DFT results

MACE-MPA-0+D3(BJ) (machine-learned potential) run on Al4GeSiO10 (space group Amm2), neutral aluminum vacancy defect (site 1 of 2), 48-atom cell, from the pure elements finished: E_f = 10.83 eV
DFT-PBEsol run on Ru2CoNi2Al5 (space group P4/mmm), neutral Ni vacancy, 40-atom cell finished: near-Fermi-level density of states (DOS, window half-width ≈ 0.4 eV) = 0.523 states/eV per atom, near-E_F spin polarization = 3.09 %, maximum local spin moment = 0.450 Bohr magnetons
DFT (r2SCAN) run on Cu2ZnI4 (space group P-42m), cadmium atom occupying a zinc lattice site, 1 in 4 finished: computed widest DOS gap near the Fermi level E_F = 1.725 eV, computed electronic gap between occupied and empty levels = 1.725 eV; vs measured: Cu2ZnI4 (I-42m): band gap 3.1 eV (film, optical absorption)
hybrid DFT (HSE06) run on BaMg2PtSi (space group I4mm), neutral Pt vacancy, 25-atom cell (remark: doubtful: the average over energy may be far from the value at the Fermi level itself, and can even change the other way) finished: near-Fermi-level density of states (DOS, window half-width ≈ 0.4 eV) = 0.344 states/eV per atom